{"compound": "AgPt₂S₃", "space_group": "P3̄m1, no. 164", "system": "element: Ag", "method": "r²SCAN, harmonic", "frequency of the lowest-lying optic mode at the Brillouin-zone centre (r²SCAN, imaginary taken as negative) [cm⁻¹]": 63, "max. phonon frequency at q = 0 (r2SCAN, without NAC) [cm⁻¹]": 357, "minimum r2SCAN phonon frequency at cell-doubling zone-boundary points (negative if imaginary) [cm⁻¹]": 14, "frequency of the leading phonon instability in r²SCAN (negative, 0 if no mode is unstable) [cm⁻¹]": 0, "highest phonon frequency calculated with r2SCAN [cm⁻¹]": 374, "phonon DOS centroid (r2SCAN) [cm⁻¹]": 206}
{"compound": "MgGeO₂(OH)₂", "space_group": "Cm, no. 8", "method": "r²SCAN+rVV10, harmonic", "frequency of the lowest-lying optic mode at the Brillouin-zone centre (r²SCAN, imaginary taken as negative) [cm⁻¹]": 178, "max. phonon frequency at q = 0 (r2SCAN, without NAC) [cm⁻¹]": 2554, "minimum r2SCAN phonon frequency at cell-doubling zone-boundary points (negative if imaginary) [cm⁻¹]": 110, "frequency of the leading phonon instability in r²SCAN (negative, 0 if no mode is unstable) [cm⁻¹]": 0, "highest phonon frequency calculated with r2SCAN [cm⁻¹]": 2755, "phonon DOS centroid (r2SCAN) [cm⁻¹]": 727}
{"compound": "BaO", "space_group": "F4̄3m, no. 216", "method": "r²SCAN, harmonic", "frequency of the lowest-lying optic mode at the Brillouin-zone centre (r²SCAN, imaginary taken as negative) [cm⁻¹]": 263, "max. phonon frequency at q = 0 (r2SCAN, without NAC) [cm⁻¹]": 263, "minimum r2SCAN phonon frequency at cell-doubling zone-boundary points (negative if imaginary) [cm⁻¹]": 41, "frequency of the leading phonon instability in r²SCAN (negative, 0 if no mode is unstable) [cm⁻¹]": 0, "highest phonon frequency calculated with r2SCAN [cm⁻¹]": 425, "phonon DOS centroid (r2SCAN) [cm⁻¹]": 189, "measured": "BaO (Fm-3m): highest zone-centre phonon = 146 cm⁻¹ (infrared TO mode)"}
{"compound": "Pr₂B₄O₈ICl", "space_group": "P1, no. 1", "method": "r²SCAN+rVV10, harmonic", "frequency of the lowest-lying optic mode at the Brillouin-zone centre (r²SCAN, imaginary taken as negative) [cm⁻¹]": 27, "max. phonon frequency at q = 0 (r2SCAN, without NAC) [cm⁻¹]": 1468, "minimum r2SCAN phonon frequency at cell-doubling zone-boundary points (negative if imaginary) [cm⁻¹]": 13, "frequency of the leading phonon instability in r²SCAN (negative, 0 if no mode is unstable) [cm⁻¹]": 0, "highest phonon frequency calculated with r2SCAN [cm⁻¹]": 1551, "phonon DOS centroid (r2SCAN) [cm⁻¹]": 525}
{"compound": "Cr₃Mo₃N₅", "space_group": "Cm, no. 8", "method": "r²SCAN, harmonic", "frequency of the lowest-lying optic mode at the Brillouin-zone centre (r²SCAN, imaginary taken as negative) [cm⁻¹]": 73, "max. phonon frequency at q = 0 (r2SCAN, without NAC) [cm⁻¹]": 667, "minimum r2SCAN phonon frequency at cell-doubling zone-boundary points (negative if imaginary) [cm⁻¹]": 34, "frequency of the leading phonon instability in r²SCAN (negative, 0 if no mode is unstable) [cm⁻¹]": 0, "highest phonon frequency calculated with r2SCAN [cm⁻¹]": 671, "phonon DOS centroid (r2SCAN) [cm⁻¹]": 373}
{"compound": "Cs5InTe4", "space_group": "I222", "method": "r²SCAN+rVV10, harmonic", "frequency of the lowest-lying optic mode at the Brillouin-zone centre (r²SCAN, imaginary taken as negative) [cm⁻¹]": 29, "max. phonon frequency at q = 0 (r2SCAN, without NAC) [cm⁻¹]": 159, "minimum r2SCAN phonon frequency at cell-doubling zone-boundary points (negative if imaginary) [cm⁻¹]": -9, "frequency of the leading phonon instability in r²SCAN (negative, 0 if no mode is unstable) [cm⁻¹]": -9, "highest phonon frequency calculated with r2SCAN [cm⁻¹]": 168}
{"compound": "FeBe₂", "space_group": "Fd3̄m, no. 227", "method": "r²SCAN, harmonic", "frequency of the lowest-lying optic mode at the Brillouin-zone centre (r²SCAN, imaginary taken as negative) [cm⁻¹]": 248, "max. phonon frequency at q = 0 (r2SCAN, without NAC) [cm⁻¹]": 915, "minimum r2SCAN phonon frequency at cell-doubling zone-boundary points (negative if imaginary) [cm⁻¹]": 194, "frequency of the leading phonon instability in r²SCAN (negative, 0 if no mode is unstable) [cm⁻¹]": 0, "highest phonon frequency calculated with r2SCAN [cm⁻¹]": 915, "phonon DOS centroid (r2SCAN) [cm⁻¹]": 443}
{"compound": "Ge₃TaSb₂₃Se₄₃", "space_group": "R3, no. 146", "method": "r²SCAN+rVV10, harmonic", "frequency of the lowest-lying optic mode at the Brillouin-zone centre (r²SCAN, imaginary taken as negative) [cm⁻¹]": 13, "max. phonon frequency at q = 0 (r2SCAN, without NAC) [cm⁻¹]": 354, "frequency of the leading phonon instability in r²SCAN (negative, 0 if no mode is unstable) [cm⁻¹]": 0, "highest phonon frequency calculated with r2SCAN [cm⁻¹]": 355, "phonon DOS centroid (r2SCAN) [cm⁻¹]": 116, "upper-to-lower edge frequency ratio of the lowest phonon band gap (r2SCAN, 1 if no gap)": 1.07}
{"compound": "MgGeO₃", "space_group": "R3c, no. 161", "method": "r²SCAN, harmonic", "frequency of the lowest-lying optic mode at the Brillouin-zone centre (r²SCAN, imaginary taken as negative) [cm⁻¹]": 243, "max. phonon frequency at q = 0 (r2SCAN, without NAC) [cm⁻¹]": 752, "minimum r2SCAN phonon frequency at cell-doubling zone-boundary points (negative if imaginary) [cm⁻¹]": 155, "frequency of the leading phonon instability in r²SCAN (negative, 0 if no mode is unstable) [cm⁻¹]": 0, "highest phonon frequency calculated with r2SCAN [cm⁻¹]": 777, "phonon DOS centroid (r2SCAN) [cm⁻¹]": 421, "measured": "MgGeO3 (R-3): highest zone-centre phonon = 722 cm⁻¹ (powder, Raman and infrared spectroscopy)"}
{"compound": "MgBeTe₂", "space_group": "I4̄2d, no. 122", "method": "r²SCAN+rVV10, harmonic", "frequency of the lowest-lying optic mode at the Brillouin-zone centre (r²SCAN, imaginary taken as negative) [cm⁻¹]": 68, "max. phonon frequency at q = 0 (r2SCAN, without NAC) [cm⁻¹]": 456, "minimum r2SCAN phonon frequency at cell-doubling zone-boundary points (negative if imaginary) [cm⁻¹]": 51, "frequency of the leading phonon instability in r²SCAN (negative, 0 if no mode is unstable) [cm⁻¹]": 0, "highest phonon frequency calculated with r2SCAN [cm⁻¹]": 464, "phonon DOS centroid (r2SCAN) [cm⁻¹]": 214}
{"compound": "La₂AgIn", "space_group": "Fm3̄m, no. 225", "method": "r²SCAN, harmonic", "frequency of the lowest-lying optic mode at the Brillouin-zone centre (r²SCAN, imaginary taken as negative) [cm⁻¹]": 50, "max. phonon frequency at q = 0 (r2SCAN, without NAC) [cm⁻¹]": 111, "minimum r2SCAN phonon frequency at cell-doubling zone-boundary points (negative if imaginary) [cm⁻¹]": -24, "frequency of the leading phonon instability in r²SCAN (negative, 0 if no mode is unstable) [cm⁻¹]": -24, "highest phonon frequency calculated with r2SCAN [cm⁻¹]": 122}
{"compound": "Zn₂Ti₃O₈", "space_group": "P4̄, no. 81", "method": "r²SCAN, harmonic", "frequency of the lowest-lying optic mode at the Brillouin-zone centre (r²SCAN, imaginary taken as negative) [cm⁻¹]": 89, "max. phonon frequency at q = 0 (r2SCAN, without NAC) [cm⁻¹]": 899, "minimum r2SCAN phonon frequency at cell-doubling zone-boundary points (negative if imaginary) [cm⁻¹]": 34, "frequency of the leading phonon instability in r²SCAN (negative, 0 if no mode is unstable) [cm⁻¹]": 0, "highest phonon frequency calculated with r2SCAN [cm⁻¹]": 931, "phonon DOS centroid (r2SCAN) [cm⁻¹]": 379}
{"compound": "ScF₃", "space_group": "P6₃22, no. 182", "method": "r²SCAN, harmonic", "frequency of the lowest-lying optic mode at the Brillouin-zone centre (r²SCAN, imaginary taken as negative) [cm⁻¹]": 110, "max. phonon frequency at q = 0 (r2SCAN, without NAC) [cm⁻¹]": 596, "minimum r2SCAN phonon frequency at cell-doubling zone-boundary points (negative if imaginary) [cm⁻¹]": 51, "frequency of the leading phonon instability in r²SCAN (negative, 0 if no mode is unstable) [cm⁻¹]": 0, "highest phonon frequency calculated with r2SCAN [cm⁻¹]": 672, "phonon DOS centroid (r2SCAN) [cm⁻¹]": 290, "measured": "ScF3 (Pm-3m): highest zone-centre phonon = 520 cm⁻¹ (powder, infrared absorption band)"}
{"compound": "cristobalite-type BAsO₄", "space_group": "I4̄, no. 82", "method": "r²SCAN+rVV10, harmonic", "frequency of the lowest-lying optic mode at the Brillouin-zone centre (r²SCAN, imaginary taken as negative) [cm⁻¹]": 222, "max. phonon frequency at q = 0 (r2SCAN, without NAC) [cm⁻¹]": 976, "minimum r2SCAN phonon frequency at cell-doubling zone-boundary points (negative if imaginary) [cm⁻¹]": 78, "frequency of the leading phonon instability in r²SCAN (negative, 0 if no mode is unstable) [cm⁻¹]": 0, "highest phonon frequency calculated with r2SCAN [cm⁻¹]": 1115, "phonon DOS centroid (r2SCAN) [cm⁻¹]": 562}
{"compound": "PbTiO₃", "space_group": "Pcca, no. 54", "method": "r²SCAN, harmonic", "frequency of the lowest-lying optic mode at the Brillouin-zone centre (r²SCAN, imaginary taken as negative) [cm⁻¹]": -10, "max. phonon frequency at q = 0 (r2SCAN, without NAC) [cm⁻¹]": 847, "minimum r2SCAN phonon frequency at cell-doubling zone-boundary points (negative if imaginary) [cm⁻¹]": -18, "frequency of the leading phonon instability in r²SCAN (negative, 0 if no mode is unstable) [cm⁻¹]": -18, "highest phonon frequency calculated with r2SCAN [cm⁻¹]": 849, "measured": "PbTiO3 (tetragonal, P4mm): highest zone-centre phonon = 794 cm⁻¹ (single crystal, A1(LO3) mode, Raman)"}
{"compound": "Bi", "space_group": "I4̄3d, no. 220", "method": "r²SCAN+rVV10, harmonic", "frequency of the lowest-lying optic mode at the Brillouin-zone centre (r²SCAN, imaginary taken as negative) [cm⁻¹]": 8, "max. phonon frequency at q = 0 (r2SCAN, without NAC) [cm⁻¹]": 77, "minimum r2SCAN phonon frequency at cell-doubling zone-boundary points (negative if imaginary) [cm⁻¹]": 22, "frequency of the leading phonon instability in r²SCAN (negative, 0 if no mode is unstable) [cm⁻¹]": 0, "highest phonon frequency calculated with r2SCAN [cm⁻¹]": 87, "phonon DOS centroid (r2SCAN) [cm⁻¹]": 49, "measured": "Bi (phase not stated): highest zone-centre phonon = 97 cm⁻¹ (single crystal, A1g mode, Raman spectroscopy)"}
{"compound": "B₁₃As₃", "space_group": "P1, no. 1", "method": "r²SCAN+rVV10, harmonic", "frequency of the lowest-lying optic mode at the Brillouin-zone centre (r²SCAN, imaginary taken as negative) [cm⁻¹]": 167, "max. phonon frequency at q = 0 (r2SCAN, without NAC) [cm⁻¹]": 1068, "minimum r2SCAN phonon frequency at cell-doubling zone-boundary points (negative if imaginary) [cm⁻¹]": 116, "frequency of the leading phonon instability in r²SCAN (negative, 0 if no mode is unstable) [cm⁻¹]": 0, "highest phonon frequency calculated with r2SCAN [cm⁻¹]": 1076, "phonon DOS centroid (r2SCAN) [cm⁻¹]": 614}
{"compound": "Sc₈Ti₁₀N₂₁", "space_group": "Cm, no. 8", "method": "r²SCAN, harmonic", "frequency of the lowest-lying optic mode at the Brillouin-zone centre (r²SCAN, imaginary taken as negative) [cm⁻¹]": 44, "max. phonon frequency at q = 0 (r2SCAN, without NAC) [cm⁻¹]": 710, "minimum r2SCAN phonon frequency at cell-doubling zone-boundary points (negative if imaginary) [cm⁻¹]": -59, "frequency of the leading phonon instability in r²SCAN (negative, 0 if no mode is unstable) [cm⁻¹]": -59, "highest phonon frequency calculated with r2SCAN [cm⁻¹]": 715}
{"compound": "BiGaO₃", "space_group": "Pmc2₁, no. 26", "method": "r²SCAN, harmonic", "frequency of the lowest-lying optic mode at the Brillouin-zone centre (r²SCAN, imaginary taken as negative) [cm⁻¹]": 41, "max. phonon frequency at q = 0 (r2SCAN, without NAC) [cm⁻¹]": 691, "minimum r2SCAN phonon frequency at cell-doubling zone-boundary points (negative if imaginary) [cm⁻¹]": 36, "frequency of the leading phonon instability in r²SCAN (negative, 0 if no mode is unstable) [cm⁻¹]": 0, "highest phonon frequency calculated with r2SCAN [cm⁻¹]": 727, "phonon DOS centroid (r2SCAN) [cm⁻¹]": 318}
{"compound": "NaRa4B3N6", "space_group": "Im-3m", "method": "r²SCAN, harmonic", "frequency of the lowest-lying optic mode at the Brillouin-zone centre (r²SCAN, imaginary taken as negative) [cm⁻¹]": 35, "max. phonon frequency at q = 0 (r2SCAN, without NAC) [cm⁻¹]": 1635, "minimum r2SCAN phonon frequency at cell-doubling zone-boundary points (negative if imaginary) [cm⁻¹]": 6, "frequency of the leading phonon instability in r²SCAN (negative, 0 if no mode is unstable) [cm⁻¹]": 0, "highest phonon frequency calculated with r2SCAN [cm⁻¹]": 1683, "phonon DOS centroid (r2SCAN) [cm⁻¹]": 380}
{"compound": "La5Al12", "space_group": "I-4m2", "method": "r²SCAN, harmonic", "frequency of the lowest-lying optic mode at the Brillouin-zone centre (r²SCAN, imaginary taken as negative) [cm⁻¹]": 53, "max. phonon frequency at q = 0 (r2SCAN, without NAC) [cm⁻¹]": 397, "minimum r2SCAN phonon frequency at cell-doubling zone-boundary points (negative if imaginary) [cm⁻¹]": 28, "frequency of the leading phonon instability in r²SCAN (negative, 0 if no mode is unstable) [cm⁻¹]": 0, "highest phonon frequency calculated with r2SCAN [cm⁻¹]": 397, "phonon DOS centroid (r2SCAN) [cm⁻¹]": 193}
{"compound": "Nb5O7", "space_group": "P4/mmm", "method": "r²SCAN, harmonic", "frequency of the lowest-lying optic mode at the Brillouin-zone centre (r²SCAN, imaginary taken as negative) [cm⁻¹]": 140, "max. phonon frequency at q = 0 (r2SCAN, without NAC) [cm⁻¹]": 579, "minimum r2SCAN phonon frequency at cell-doubling zone-boundary points (negative if imaginary) [cm⁻¹]": 63, "frequency of the leading phonon instability in r²SCAN (negative, 0 if no mode is unstable) [cm⁻¹]": 0, "highest phonon frequency calculated with r2SCAN [cm⁻¹]": 676, "phonon DOS centroid (r2SCAN) [cm⁻¹]": 344}
{"compound": "Mo2B2O9", "space_group": "P21/c", "method": "r²SCAN, harmonic", "frequency of the lowest-lying optic mode at the Brillouin-zone centre (r²SCAN, imaginary taken as negative) [cm⁻¹]": 28, "max. phonon frequency at q = 0 (r2SCAN, without NAC) [cm⁻¹]": 1483, "minimum r2SCAN phonon frequency at cell-doubling zone-boundary points (negative if imaginary) [cm⁻¹]": -32, "frequency of the leading phonon instability in r²SCAN (negative, 0 if no mode is unstable) [cm⁻¹]": -32, "highest phonon frequency calculated with r2SCAN [cm⁻¹]": 1501}
{"compound": "BeCN₂", "space_group": "Cmc2₁, no. 36", "method": "r²SCAN, harmonic", "frequency of the lowest-lying optic mode at the Brillouin-zone centre (r²SCAN, imaginary taken as negative) [cm⁻¹]": 273, "max. phonon frequency at q = 0 (r2SCAN, without NAC) [cm⁻¹]": 1487, "minimum r2SCAN phonon frequency at cell-doubling zone-boundary points (negative if imaginary) [cm⁻¹]": 64, "frequency of the leading phonon instability in r²SCAN (negative, 0 if no mode is unstable) [cm⁻¹]": 0, "highest phonon frequency calculated with r2SCAN [cm⁻¹]": 1630, "phonon DOS centroid (r2SCAN) [cm⁻¹]": 769}